compound  space group  measured  method  remark  result
YWO4Br  C2/m, no. 12  -  r2SCAN  -  d_NN(W–O) 1.76 Å; d_NN(Y–O) 2.28 Å; d_NN(Y–Br) 2.88 Å
Ag4Mg2F9  C2/c, no. 15  -  r2SCAN  -  principal component of the electric field gradient at the magnesium site -0.36 ×10²¹ V/m²; quadrupole asymmetry parameter for magnesium 0.64; magnitude of the Mg quadrupole coupling constant 1.72 MHz; position of the highest-frequency peak in the magnesium NQR spectrum 0.484 MHz
La3Mg2Al7  R-3m  -  r2SCAN  -  L* 84; a* -2; b* coordinate in CIELAB colour space 2; CIE 1976 a,b chroma 3
PmRhH6  R-3m, no. 166  -  r2SCAN  -  mean atomic volume 9 Å³ per atom
Ta3TeBr4Cl3  P3m1, no. 156  -  r2SCAN+rVV10  -  principal component of the electric field gradient at the tantalum site -15.8 ×10²¹ V/m²; quadrupole asymmetry parameter for tantalum 0.24; magnitude of the Ta quadrupole coupling constant 1213 MHz; position of the highest-frequency peak in the tantalum NQR spectrum 258 MHz; principal component of the electric field gradient at the tellurium site 3.32 ×10²¹ V/m²; quadrupole asymmetry parameter for tellurium 0.00
Sr2YScS4  P2/m, no. 10  -  r2SCAN  -  interband ε_2 at 3 eV 0.46; interband ε_2 at 5 eV 4.4
Na4Zr5O12  P-3m1  -  r2SCAN  -  calculated band gap 3.0 eV
La6CN3F2  C2/m  -  r2SCAN  -  real part of the dielectric constant at a wavelength of 633 nm 0.16; ε_2 at 633 nm 3.3
Zr2NiPdSn2  Pm  -  r2SCAN  -  calculated lowest direct energy gap with spin–orbit effects 0.45 eV
Ca2Pd3Sn4  Cmce  -  r2SCAN  -  density of states at the Fermi level 0.40 per eV per atom
Cs4NaAu3  Pmm2, no. 25  -  r2SCAN  -  R at λ = 450 nm 21 %; R at λ = 550 nm 25 %; R at λ = 633 nm 25 %; R at λ = 650 nm 26 %
Y3AgAu  Cmcm  -  r2SCAN  metallic, and in good metals electrons carry most of the heat  ratio of bulk to shear moduli (K/G) 2.05; v_l 3.89 km/s; transverse sound velocity 2.12 km/s; average elastic wave velocity v_m 2.36 km/s; Debye characteristic temperature 239 K; glass limit of κ_lat 0.52 W m⁻¹ K⁻¹
Sc2MgZn16  R3m  -  r2SCAN  -  Drude plasma frequency 4.11 eV; rms band velocity at the Fermi level 6.40 ×10⁵ m/s; product of electrical resistivity ρ and carrier mean free path λ 19.7 ×10⁻¹⁶ Ω m²; smallest principal plasma frequency 4.03 eV; largest intraband plasma frequency 4.27 eV; resistivity–mean free path product along the best axis 19.1 ×10⁻¹⁶ Ω m²
CsPaPo3  Pm-3m, no. 221  -  r2SCAN+rVV10  -  m*_DOS (electrons) 31 m₀; conduction band effective density of states N_c at room temperature 4.3e+21 cm⁻³; energy separation between the two lowest conduction bands 0.00 eV; hole eff. mass 0.27 m₀; valence-band density-of-states effective mass 1.4 m₀; 300 K effective density of valence-band states N_V 4e+19 cm⁻³
RbBa3SbO6  R-3c, no. 167  -  r2SCAN shifted to the HSE06 gap  -  long-wavelength refractive index 1.89; ion-clamped dielectric constant 3.56; index of refraction n for 589 nm light 1.92; birefringence Δn at long wavelengths 0.022; birefringence value (Δn) at λ = 589 nm 0.024; Abbe number V_d 36
Mg4NiPd3  R-3m, no. 166  -  r2SCAN  -  interband ε_2 at 0.5 eV 26; interband ε_2 at 0.75 eV 13; interband ε_2 at 1 eV 11; interband ε_2 at 1.25 eV 13; interband ε_2 at 1.5 eV 13; interband ε_2 at 2 eV 11
C14 CaAl2  P63/mmc  CaAl2 (Fd-3m): volume 21.49 Å³/atom (diffraction)  r2SCAN  -  mean atomic volume 21 Å³ per atom
ordered MgSe0.5S0.5  P-4m2, no. 115  -  r2SCAN  -  number of electrons in occupied 4p states per Se atom 5.4; centroid of the occupied Se 4p PDOS (E_VBM = 0) -1.16 eV; number of electrons in occupied 3p states per S atom 5.5; centroid of the occupied S 3p PDOS (E_VBM = 0) -1.62 eV
Tl2PdPt3S6  P-3m1, no. 164  -  r2SCAN  -  centroid of the occupied Pt 5d PDOS (E_VBM = 0) -3.19 eV; number of electrons in occupied 3p states per S atom 4.4; centroid of the occupied S 3p PDOS (E_VBM = 0) -3.66 eV
Sr3TeSe2  P-3m1, no. 164  -  r2SCAN+rVV10  -  pressure derivative of the band gap -60.4 meV/GPa; calculated band-gap deformation potential dE_g/d ln V 2.59 eV; calculated logarithmic volume derivative of the minimum direct bandgap 1.91 eV; incompressibility K 42.9 GPa
Pd2Se3S  C2/m  -  HSE06  -  calculated band gap 0.0 eV
CaAgMgF6  P4_2nm, no. 102  -  r2SCAN  -  mean-field ordering temperature 26 K; Curie-Weiss temperature θ_CW -25 K; magnon energy bandwidth 14 meV; highest magnon speed 9.9 km/s
Sr3Si4P6  P2_1/m, no. 11  -  r2SCAN  -  mass per unit volume 3.17 g/cm³
FeCrTe4  P2/m, no. 10  -  r2SCAN+rVV10  -  compression modulus 37 GPa